Simulation summary

zirconium silicate (P63mc)
functional: GGA-PBEsol
cell volume per atom: 23.4 Å³ per atom
expt.: ZrSiO4 (I41/amd): volume = 10.93 Å³/atom (diffraction)

AgPbSi (P63/mmc)
functional: DFT-LDA
calculated bandgap energy: 0.00 eV